Computed values

Crystal  Symmetry  System  Functional  Remark  Result  lab value
SbScSeTe$_{2}$  -  two-dimensional crystal  hybrid DFT (HSE06)  doubtful  ionization energy 6.09 eV  -
CuAu-ordered GaAlAs2  P-4m2  -2% biaxial strain in the (001) plane  DFT (PBEsol)  -  computed minimum direct energy gap 1.077 eV  -
ordered Sn$_{0.1}$Si$_{0.4}$Ge$_{0.5}$  I-4  +1% [001] uniaxial strain, lateral dimensions fixed  HSE06@PBE  -  computed minimum direct energy gap 1.696 eV  -
ordered Hf$_{0.25}$Ti$_{0.75}$S$_{2}$  Cm  -  SevenNet-l3i5 (machine-learned potential)  -  E$_{form}$ -1.22 eV atom⁻¹  -
Bi$_{2}$GeTe$_{4}$  -  two-dimensional crystal  DFT (PBE)  doubtful  CBM depth below vacuum 4.31 eV  -
BiSbSe3  -  sheet  DFT (r2SCAN)  doubtful  CBM depth below vacuum 4.93 eV  -
ordered LiTa$_{0.5}$Nb$_{0.5}$O$_{3}$  C2  -1% [001] uniaxial strain  HSE06@PBE  -  computed minimum direct energy gap 5.723 eV  -
GaScBN3  P3m1  on the lattice of GaAlBN3  DFT (r2SCAN)  doubtful  orientationally averaged effective hole mass (harmonic average) 0.840 m₀  -
AlBN$_{4}$Y$_{2}$  Cm  -  DFT (PBE)  -  Y-site bond length averaged over the 4 nearest neighbours 2.293 Å  -
sodium nitrite  Imm2  +1.6% [010] uniaxial strain  DFT (PBEsol)  without LO-TO splitting  top zone-centre optical mode 1336 cm⁻¹  unstrained NaNO2 (ferroelectric, Imm2): highest zone-centre phonon = 1320 cm⁻¹ (298 K, nu1 internal mode, A1; only TO frequencies listed)
LuNiAl$_{4}$ intermetallic  Cmcm  -  DFT (PBE)  -  volume per atom 16.9 Å^3/atom  -
zirconium platinum silicide (ZrPt$_{2}$Si$_{3}$)  Pmc2$_{1}$  -  DFT (r2SCAN)  -  near-Fermi-level density of states (DOS, window half-width ≈ 0.4 eV) 0.360 states/eV per atom  -
Se  Pm-3m  +2.4% biaxial strain in the (001) plane  DFT (PBE)  doubtful  mean Fermi speed 14.69 10⁵ m/s; strain energy E$_{s}$ 12.37 meV atom⁻¹  -
orthorhombic strontium zirconate  Pnma  -  DFT (PBEsol)  -  E$_{form}$ -3.40 eV atom⁻¹  formation enthalpy = -1767.3 kJ/mol (298 K)
2H-SSeW  P6$_{3}$mc  -  rSCAN  -  computed band gap 0.90 eV  SSeW (P3m1): optical gap = 1.84 eV (film, 1 layer, photoluminescence band centre)
3C-silicon carbide  -  -  DFT (r2SCAN)  -  relative total energy (P63mc phase taken as zero) 1.04 meV atom⁻¹  -
FeB  Pnma  -4.5% uniaxial strain along [100]  CHGNet 0.3.0 (machine-learned potential)  -  volume per atom 7.9 Å^3/atom  unstrained FeB (Pnma): volume = 8.23 Å³/atom (300 K, diffraction)
Ag$_{2}$CuSn intermetallic  Pm  +0.8% [010] uniaxial strain  DFT (PBE)  -  lattice parameter along the a axis 5.982 Å; b-axis lattice constant 4.720 Å; lattice constant c 10.17 Å; mass density 9.208 g/cm^3; average nearest-neighbour interatomic distance 2.833 Å; minimum first-shell distance around Ag 2.785 Å  -
lead germanide (PbGe$_{3}$)  P-4m2  -  SevenNet-l3i5 (machine-learned potential)  -  lowest ω$_{opt}$(Γ) (< 0 if imaginary) 51.84 cm⁻¹  -
B$_{2}$ClLaO$_{4}$  P-1  -  HSE06@PBE  -  computed band gap 7.40 eV  -
LiAgSe  P21  +1.5% biaxial strain in the (001) plane  DFT (PBEsol)  -  volume per atom 18.4 Å^3/atom  -
zinc-blende gallium nitride  -  -  HSE06+D3(BJ)  -  computed band gap 2.79 eV  band gap = 3.3 eV (zincblende, 0 K, direct)
tetragonal CeCu2Ge2  I4/mmm, no. 139  -  SCAN  -  magnetization M 0.13 μB/atom  -
tin hafnium oxide (SnHf$_{3}$O$_{8}$)  P3m1  biaxially strained by -2% in the (10-10) plane  DFT (PBEsol)  -  lattice constant c 10.09 Å; mass density 3.711 g/cm^3; average nearest-neighbour interatomic distance 1.921 Å; minimum first-shell distance around Hf 1.910 Å; maximum distance from Hf to its first-shell neighbors 1.937 Å; out-of-plane strain ε$_{⊥}$ for the (10-10) orientation 2.835 %  -
MnFe2Al  I4/mmm  -  rVV10  doubtful: it includes the strain energy of another functional's geometry  E$_{form}$ -0.22 eV atom⁻¹  -
strontium hydride iodide  P4/nmm  -  HSE06@PBE  -  computed band gap 4.11 eV  -
tantalum vanadium oxide (TaVO$_{5}$)  P2$_{1}$/m  biaxially strained by +2.4% in the (001) plane  r2SCAN+rVV10  -  computed band gap 1.97 eV  -
AuNiPdSn intermetallic  P3m1  -  DFT (PBEsol)  -  volume per atom 17.7 Å^3/atom  -
gallium aluminum nitride (Ga$_{2}$AlN$_{3}$)  R3  biaxially strained by +1.2% in the (0001) plane  HSE06@PBE  -  computed band gap 3.52 eV  Ga2AlN3 (alloy, P63mc): band gap = 4.09 eV (film, photoluminescence peak)
strontium disilicide  P-3m1  with the lattice vectors of CaSi$_{2}$  revPBE  -  near-Fermi-level density of states (DOS, window half-width ≈ 0.2 eV) 0.226 states/eV per atom; mean Fermi speed 6.232 10⁵ m/s  -
CsRbH2  P4/mmm  -  WC+SOC  -  CBM effective mass 0.38 m₀  -
wolframite-type scandium niobate  -  -  SevenNet-l3i5 (machine-learned potential)  -  E$_{form}$ -3.01 eV atom⁻¹  -